First-principles data

Formula & Symmetry & Case & expt. & Method & Remark & V/N [Å^3/atom] \\
\hline
AuSI & P-1 & - & - & PET-MAD-S 1.6+D3(BJ) (machine-learned potential) & - & 28.7 \\
ZnZr$_{3}$ & P$\bar{6}$m2, hexagonal & - & - & HSE06 & - & 21.8 \\
BaTlSCl & R3m, rhombohedral & - & - & sX-LDA & - & 32.3 \\
Ga$_{7}$P$_{3}$As$_{3}$Sb & R3m, rhombohedral & -1.2% uniaxial strain along [0001] & - & r²SCANh & - & 22.2 \\
In$_{2}$Ga$_{3}$P$_{4}$Sb & R3m, rhombohedral & - & - & PBEsol & - & 23.9 \\
YTiInGa & F$\bar{4}$3m, cubic & - & - & PBEsol & not the ground state & 20.4 \\
BaPtCd3 & I4mm & - & - & PBEsol & - & 25.0 \\
CrB-type NbB & Cmcm & +0.8% biaxial strain in the (001) plane & unstrained NbB (Cmcm): volume = 11.39 Å³/atom (diffraction) & r²SCAN+D3(BJ) & - & 11.4 \\
Ca5VO6 & C2/m & +2% uniaxial strain along [010] & - & r2SCAN & not the ground state & 13.1 \\
Ti$_{4}$N$_{3}$ & Cmmm, orthorhombic & - & - & vdW-DF2 & - & 11.5 \\
GeSi$_{3}$ & Cm, monoclinic & - & - & GFN1-xTB (tight binding) & - & 22.5 \\
hR24-WB3 & R-3m & - & - & vdW-DF3-opt2 & - & 9.2 \\
LaNiCuGa & R3m, rhombohedral & -3% uniaxial strain along [1-100] & - & HSE06 & - & 18.9 \\
CrC & Fm$\bar{3}$m, cubic & - & - & HSE06 & - & 8.9 \\
Al$_{5}$As$_{4}$Sb & I$\bar{4}$, tetragonal & - & - & PBEsol & - & 24.0 \\
Sr$_{2}$Sc$_{3}$InO$_{8}$ & Cm, monoclinic & +1.5% biaxial strain in the (100) plane & - & r2SCAN & - & 13.0 \\
TiAl3-type VPd$_{3}$ & - & -1% biaxial strain in the (001) plane & unstrained VPd3 (I4/mmm): volume = 14.34 Å³/atom (diffraction) & MEAM (force field) & - & 14.4 \\
K$_{4}$HClBr$_{2}$ & P2/m, monoclinic & +0.75% biaxial strain in the (001) plane & - & PBEsol+D3 & - & 30.7 \\
BeHgZn3S5 & R3m & - & - & PET-OMat-S+D3(BJ) (machine-learned potential) & - & 19.5 \\
SiGe & P6$_{3}$mc, hexagonal & -0.5% biaxial strain in the (10-10) plane & - & GFN1-xTB (tight binding) & - & 23.0 \\
Ca4SeTe3 & Cmmm & +3% uniaxial strain along [010] & - & r2SCAN & - & 31.5 \\
BaAu2 & P6/mmm & - & volume = 27.44 Å³/atom (diffraction) & PBEsol & - & 27.2 \\
Sc2ZnSnO6 & R3 & - & - & PBEsol & - & 11.6 \\
InAl2PSb2 & Cm & - & - & HISS+SOC & - & 27.6 \\
SrPbSb2O4Cl2 & Amm2 & - & - & HISS+SOC & - & 18.6 \\
InCdAs$_{2}$ & P2/m, monoclinic & - & - & HSE03 & - & 24.6 \\
Pd2NiAl3 & P4/mmm & - & - & HSE12s & - & 13.4 \\
Rh2CuSi2 & P4/mbm & - & - & PBEsol & - & 13.0 \\
TiAg & P4/mmm, tetragonal & - & volume = 17.17 Å³/atom (diffraction) & rev-vdW-DF2 & - & 16.8 \\
Y2CuGa & Fm-3m & - & - & SCAN & - & 21.8 \\
InLaYAl & F-43m & - & - & r2SCAN & - & 27.2 \\
BaTiF$_{6}$ & Cmme, orthorhombic & - & - & SCAN+rVV10 & - & 13.5 \\